Computed values

At the GFN1-xTB (tight binding) level, cubic VC (-1.6% biaxial strain in the (001) plane) (remark: without LO-TO splitting) shows a highest optical phonon frequency at Γ of 484 cm^-1.

At the r²SCAN+D3(BJ) level, CdI2-type TiTe$_2$ (-2.4% biaxial strain in the (0001) plane) (remark: without LO-TO splitting) shows a highest optical phonon frequency at Γ of 282 cm^-1.

According to PET-OMat-S (machine-learned potential), BeGeP$_2$ in I$\bar{4}$2d, no. 122 (+1.5% uniaxial strain along [001]) (remark: without LO-TO splitting) has a highest optical phonon frequency at Γ of 594 cm^-1.

According to MACE-MPA-0 (machine-learned potential), ScCd$_2$SbO$_6$ in Fm$\bar{3}$m, no. 225 (remark: without LO-TO splitting) has a highest optical phonon frequency at Γ of 819 cm^-1.

At the MACE-MPA-0 (machine-learned potential) level, cubic LaTiO$_3$ in Pm$\bar{3}$m, no. 221 (at 4 GPa) (remark: without LO-TO splitting) shows a highest optical phonon frequency at Γ of 605 cm^-1. In the lab, LaTiO3 (Pnma) at ambient pressure shows a highest zone-centre phonon of 655 cm⁻¹ (300 K, polarized micro-Raman).

According to MACE-MPA-0+D3(BJ) (machine-learned potential), B$_4$N$_3$As in P$\bar{6}$m2, no. 187 (remark: without LO-TO splitting) has a highest optical phonon frequency at Γ of 1560 cm^-1.

According to rVV10, CdGeSe2 in P4mm (remark: without LO-TO splitting) has a highest optical phonon frequency at Γ of 171 cm^-1.

At the MACE-MPA-0 (machine-learned potential) level, In$_2$Ga$_3$Sb$_5$ in R3m, no. 160 (remark: without LO-TO splitting) shows a highest optical phonon frequency at Γ of 195 cm^-1.

At the DFT-PBEsol level, RbLiMgF$_4$ in P4/mmm, no. 123 (remark: without LO-TO splitting) shows a highest optical phonon frequency at Γ of 560 cm^-1.

According to PET-OMat-S (machine-learned potential), Sn$_2$SeTe in R$\bar{3}$m, no. 166 (at 6 GPa) (remark: without LO-TO splitting) has a highest optical phonon frequency at Γ of 142 cm^-1.

At the DFT-r2SCAN level, W2MoSi6 in C222 (-1.2% biaxial strain in the (100) plane) (remark: without LO-TO splitting) shows a highest optical phonon frequency at Γ of 440 cm^-1.

At the PET-MAD-S 1.6 (machine-learned potential) level, CsAsI$_4$ in Cmmm, no. 65 (remark: without LO-TO splitting) shows a highest optical phonon frequency at Γ of 184 cm^-1.